Simulation summary

When a (001) slab of ordered Mg$_2$In$_{2.5}$Ga$_{0.5}$ (roughly 14 angstroms thick, using the ordered phase's crystallographic axes) is calculated with DFT-PBEsol, the lattice constant a is 5.363 Å, the lattice constant b is 6.347 Å, the mean distance to the nearest neighbour is 2.980 Å and the height between the outermost atoms is 11.84 Å. We ran DFT-r2SCAN on AlCaIr$_2$Nb (space group F222) and found that its lattice constant a is 5.893 Å, its lattice constant b is 5.894 Å, its lattice constant c is 11.09 Å, its density is 9.385 g/cm³, its mean distance to the nearest neighbour is 2.692 Å and its mean distance from Al to its 4 nearest neighbours is 2.562 Å. We ran DFT-HSE06 on a Bi$_{Se}$ center in Ag$_2$BeGeSe$_4$ (space group I$\bar{4}$) (1/16 substitution) and found that its lattice constant a is 5.966 Å, its lattice constant c is 10.60 Å, its mean distance from the doped site to its 4 nearest neighbours is 2.718 Å and its change in volume per atom is 1.973 %. When a Ti$_{Cd}$ center in cubic cadmium(II) selenide (space group F$\bar{4}$3m) (1/16 substitution) is calculated with DFT-r2SCAN, the lattice constant a is 6.127 Å, the mean distance from the doped site to its 4 nearest neighbours is 2.582 Å and the change in volume per atom is -0.310 %. When a Mn$_{S}$ center (site 1 of 3) in zirconium trisulphide (space group P2$_1$/m) (1/24 substitution) is calculated with r2SCAN+rVV10, the lattice constant a is 4.992 Å, the lattice constant b is 3.624 Å, the lattice constant c is 9.093 Å, the mean distance from the doped site to its nearest neighbour is 2.386 Å and the change in volume per atom is -1.978 %. When a Ca$_{Y}$ center (next to 6 Ag and 4 Au) in Ag$_3$AuY$_2$ (space group P4mm) (1/8 substitution) is calculated with DFT-r2SCAN, the lattice constant a is 3.729 Å, the lattice constant c is 9.137 Å, the mean distance from the doped site to its 10 nearest neighbours is 3.065 Å and the change in volume per atom is 0.257 %. We ran DFT-r2SCAN on an Al$_{In}$ center (site 4 of 5) in Ga$_2$In$_5$Se$_2$Te$_5$ (space group Cm) (1/15 substitution) and found that its lattice constant a is 7.371 Å, its lattice constant b is 4.261 Å, its lattice constant c is 24.45 Å, its mean distance from the doped site to its 6 nearest neighbours is 2.883 Å and its change in volume per atom is -0.708 %. We ran DFT-r2SCAN on C$_3$Si$_2$W (space group Imm2) and found that its lattice constant a is 3.034 Å, its lattice constant b is 9.607 Å, its lattice constant c is 4.612 Å, its density is 6.818 g/cm³, its mean distance to the nearest neighbour is 1.903 Å and its shortest distance between two atoms is 1.874 Å. When Ga substituting for Sn (site 2 of 4) in Sn2Si2Ge3 (space group Cm) (1 in 12) is calculated with DFT-r2SCAN, the lattice constant a is 7.159 Å, the lattice constant b is 4.132 Å, the lattice constant c is 23.77 Å, the mean distance from the doped site to its 4 nearest neighbours is 2.430 Å and the change in volume per atom is -1.256 %. We ran r2SCAN+D3(BJ) on an Al$_{Si}$ center in 1T-silicon ditelluride (x_Al = 4.17%) and found that its lattice constant a is 3.784 Å, its lattice constant c is 6.732 Å, its mean distance from the doped site to its 6 nearest neighbours is 2.762 Å and its change in volume per atom is 0.010 %. When a Cl$_{S}$ center (next to 2 Cd and 2 Zn) in Cd$_3$S$_2$Se$_4$Zn$_3$ (space group Pm) (1/4 substitution) is calculated with DFT-r2SCAN, the lattice constant a is 7.173 Å, the lattice constant b is 4.117 Å, the lattice constant c is 10.20 Å, the mean distance from the doped site to its 4 nearest neighbours is 2.659 Å and the change in volume per atom is 2.437 %. We ran DFT-r2SCAN on Al$_5$AsInN$_5$ (space group P3m1) and found that its lattice constant a is 3.271 Å and its lattice constant c is 16.57 Å. When Mo$_3$N$_4$Zr$_3$ (space group R32) is calculated with DFT-r2SCAN, the lattice constant a is 5.299 Å and the lattice constant c is 15.69 Å. When a Ni$_{Ir}$ center in AuIrTi (space group C2/m) (1/12 substitution) is calculated with DFT-r2SCAN, the lattice constant a is 9.551 Å, the lattice constant b is 2.978 Å, the lattice constant c is 7.153 Å, the mean distance from the doped site to its 12 nearest neighbours is 2.765 Å and the change in volume per atom is -0.503 %. As measured, Na2ZrSe3 (C2/m) has a = 6.952, b = 12.01, c = 7.257 Å (single crystal, single-crystal X-ray diffraction, on the paper's own axes). We ran DFT-PBEsol on Na2ZrSe3 (space group C2/m) and found that its lattice constant a is 6.886 Å, its lattice constant b is 11.95 Å, its lattice constant c is 7.215 Å, its density is 4.421 g/cm³, its mean distance to the nearest neighbour is 2.752 Å and its β of the conventional cell is 108.8 °. When PtSrTe (space group Cmcm) is calculated with DFT-r2SCAN, the lattice constant a is 4.609 Å, the lattice constant b is 7.957 Å, the lattice constant c is 8.689 Å, the density is 8.553 g/cm³, the mean distance to the nearest neighbour is 2.911 Å and the mean distance from Sr to its 12 nearest neighbours is 3.432 Å. When Al$_3$As$_3$In$_4$P$_4$ (space group P1) is calculated with DFT-r2SCAN, the lattice constant a is 4.094 Å, the lattice constant b is 7.079 Å and the lattice constant c is 12.34 Å. We ran DFT-r2SCAN on IrMgRuTa (space group F$\bar{4}$3m) and found that its lattice constant a is 6.235 Å. When Al$_6$Co$_3$NiRu$_2$ (space group Pmmm) is calculated with DFT-r2SCAN, the lattice constant a is 2.923 Å, the lattice constant b is 5.770 Å and the lattice constant c is 8.593 Å. When CuGdO$_3$ (space group R$\bar{3}$c) is calculated with DFT-PBEsol, the lattice constant a is 5.436 Å and the lattice constant c is 12.52 Å. We ran DFT-r2SCAN on a Mg$_{Cu}$ center in CaCuLaSe$_2$Te (space group Cmcm) (1/6 substitution) and found that its lattice constant a is 4.167 Å, its lattice constant b is 13.81 Å, its lattice constant c is 11.83 Å, its mean distance from the doped site to its 4 nearest neighbours is 2.617 Å and its change in volume per atom is 1.607 %. When an In$_{Al}$ center (next to 6 Al, 3 Co, 2 Ni and 3 Rh) in Al$_3$CoNiRh (space group P3m1) (x_In = 11.1%) is calculated with DFT-PBEsol, the lattice constant a is 4.139 Å, the lattice constant c is 5.072 Å, the mean distance from the doped site to its 14 nearest neighbours is 2.749 Å and the change in volume per atom is 3.260 %. We ran DFT-PBEsol on Ge substituting for Ga in NiGaF6 (space group R-3) (1 in 4) and found that its lattice constant a is 4.900 Å, its lattice constant c is 13.04 Å, its mean distance from the doped site to its 6 nearest neighbours is 1.814 Å and its change in volume per atom is 1.043 %. We ran DFT-r2SCAN on Hg$_2$Se$_3$Zn (space group P3m1) and found that its lattice constant a is 4.235 Å and its lattice constant c is 10.50 Å.